According to r²SCAN, Ge<sub>2</sub>HgS<sub>2</sub>Te (space group P-3m1, no. 164) has a volume per atom of 22.3 A^3/atom. According to MS1, Mg2Cd2SSe3 (space group P3m1) has an enthalpy of formation of -1.01 eV atom⁻¹. At the GGA-PBEsol level, MnCo<sub>3</sub>Pd (space group Imm2, no. 44) (biaxially strained by -2.4% in the (010) plane) (remark: doubtful) shows a lattice parameter a of 2.466 Å, a b of 3.563 Å, a c-axis lattice parameter of 12.52 Å, a density of 10.21 g/cm^3, a ⟨d<sub>NN</sub>⟩ of 2.361 Å and a min. Mn–1NN distance of 2.335 Å. At the HSE level, Pb<sub>5</sub>Mg<sub>2</sub>Se<sub>2</sub>Te<sub>5</sub> (space group R3m, no. 160) shows a volume per atom of 30.5 A^3/atom. At the r²SCAN level, ordered Pb<sub>2</sub>ZnSe<sub>1.5</sub>Te<sub>1.5</sub> (space group C2/m, no. 12) (under an applied pressure of 1.5 GPa) shows a calculated direct gap E<sub>g</sub>,dir of 0.880 eV. According to SCAN+rVV10, KAlTe2 (space group Immm) has a volume per atom of 38.2 A^3/atom. According to PBEsol+SOC, MnIr2Al3 (space group P4/mmm) has a magnetic moment of 0.26 μ_B/atom. At the WC level, LaCuGe (space group P-6m2, no. 187) shows a DOS near E<sub>F</sub> (about ±0.2 eV) of 0.688 states/eV per atom and a Fermi velocity averaged over the Fermi surface of 2.539 10⁵ m/s. According to vdW-DF2, ordered Cs<sub>1.5</sub>Rb<sub>1.5</sub>Bi (space group P3m1, no. 156) (biaxially strained by -0.8% in the (0001) plane) has a DOS near E<sub>F</sub> (about ±0.2 eV) of 0.670 states/eV per atom. According to GLLB-SC, Zn6S2Te3Se (space group P1) has a conduction-band effective mass of 0.13 m₀. According to TM, LaMn2Si2C (space group P4/mmm) (spins ferromagnetic) (remark: doubtful: it includes the strain energy of another functional's geometry) has an enthalpy of formation of -0.55 eV atom⁻¹. At the r²SCAN+D3(BJ) level, LiTlO (space group C2/m) shows a hole eff. mass (directional harmonic avg.) of 0.618 m₀ and an energy per atom referenced to the Pmmn structure of 63.45 meV/atom. According to HSE, ordered ZnSiP<sub>1.5</sub>Sb<sub>0.5</sub> (space group C2, no. 5) (remark: doubtful: it includes the strain energy of another functional's geometry) has an enthalpy of formation of -0.24 eV atom⁻¹. At the GGA-PBEsol level, ZnNbVO<sub>6</sub> (space group Cm, no. 8) (uniaxially strained by +2% along [100], zero transverse strain) (remark: doubtful) shows a conduction-band effective mass of 2.35 m₀. According to vdW-DF2, Rb<sub>3</sub>SeO<sub>4</sub>F (space group I4/mcm, no. 140) (remark: doubtful: it includes the strain energy of another functional's geometry) has an enthalpy of formation of -1.84 eV atom⁻¹. According to SCAN+rVV10, tetrataenite (NiFe) (under +3.38% shear between [001] and [100]) has a DOS near E<sub>F</sub> (about ±0.2 eV) of 0.574 states/eV per atom, a Fermi velocity averaged over the Fermi surface of 5.440 10⁵ m/s, a spin polarization around the Fermi energy of -54.27 %, a maximum atom-resolved spin moment of 2.863 μ_B, an elastic strain energy of 4.661 meV/atom and a τ of 4.259 GPa. When unstrained Fe0.5Ni0.5 (alloy, Fm-3m) is measured, the ordered moment is 2.6 μB (for Fe, neutron diffraction and magnetometry). At the GGA-PBEsol level, Ca2GaSe4 (space group P21/c) shows a conduction-band effective mass of 0.45 m₀. At the GGA-PBEsol level, PbGeAs<sub>2</sub>O<sub>8</sub> (space group C2/m, no. 12) shows a conduction-band effective mass of 0.50 m₀. According to GW (G₀W₀@PBE), HfSiO4 (space group F-43m) (-1.2% uniaxial strain along [110]) has a calculated direct gap E<sub>g</sub>,dir of 7.042 eV. According to HSE06+D3(BJ), niobium dioxide (space group Fmm2, no. 42) has a volume per atom of 12.0 A^3/atom. In experiments on NbO2 (I41/a), the volume is 11.69 Å³/atom (diffraction). At the PET-OMAD-S+D3(BJ) (machine-learned potential) level, ordered Al<sub>0.8</sub>Ga<sub>0.2</sub>N (space group I-4m2, no. 119) (remark: without LO-TO splitting) shows a highest Γ-point phonon frequency of 839 1/cm. At the v2-sregTM level, LaIrAs (space group I4<sub>1</sub>md, no. 109) (-4.5% [100] uniaxial strain) (remark: doubtful: the average over energy may be far from the value at the Fermi level itself, and can even change the other way) shows a DOS near E<sub>F</sub> (about ±0.2 eV) of 0.540 states/eV per atom. According to HSE03, WB2 (space group R-3m) has a DOS near E<sub>F</sub> (about ±0.2 eV) of 0.120 states/eV per atom, a Hill shear modulus of 263.0 GPa, an isotropic Young's modulus in the Voigt–Reuss–Hill (VRH) scheme of 623.9 GPa, a C<sub>11</sub> of 588.8 GPa, a C<sub>12</sub> of 192.9 GPa and a C<sub>13</sub> of 120.3 GPa. At the r²SCAN+rVV10 level, barium hexafluorostannate (space group Fm-3m, no. 225) (biaxially strained by +0.8% in the (111) plane) shows a calculated band-gap energy of 6.69 eV. At the r²SCAN+D3(BJ) level, SbN2F5 (space group Immm) shows an enthalpy of formation of -1.82 eV atom⁻¹. According to GGA-PBEsol, Lu<sub>4</sub>Sn<sub>3</sub>PbO<sub>14</sub> (space group R-3m, no. 166) has a calculated band-gap energy of 1.96 eV. At the GGA-PBEsol level, Ga<sub>2</sub>B<sub>3</sub>N<sub>3</sub>P<sub>2</sub> (space group I-4m2, no. 119) (under an applied pressure of 6 GPa) shows a calculated band-gap energy of 0.00 eV. At the LDA level, C<sub>4</sub>H<sub>8</sub>N<sub>10</sub>O<sub>8</sub> (space group P-1, no. 2) (under an applied pressure of 2 GPa) shows a calculated direct gap E<sub>g</sub>,dir of 2.673 eV. At the LDA level, zirconium ditelluride (space group Pa-3, no. 205) shows a calculated band-gap energy of 0.00 eV. At the optB88-vdW level, wurtzite lithium bromide (space group P6<sub>3</sub>mc, no. 186) (under an applied pressure of 1.5 GPa) shows a hole eff. mass (directional harmonic avg.) of 1.051 m₀. At the HSE level, ZrTaRu<sub>2</sub> (space group P4/mmm, no. 123) (uniaxially strained by +2.4% along [100], zero transverse strain) shows a DOS near E<sub>F</sub> (about ±0.2 eV) of 0.641 states/eV per atom, a Fermi velocity averaged over the Fermi surface of 4.163 10⁵ m/s, an elastic strain energy of 13.14 meV/atom and a stress along the uniaxial loading direction (positive for tension) of 9.923 GPa. At the AK13 level, aluminium selenide (space group Pna2<sub>1</sub>, no. 33) shows a calculated direct gap E<sub>g</sub>,dir of 2.055 eV. Experiment gives Al2Se3 (defect wurtzite, P63mc) a band gap of 3.1 eV (300 K).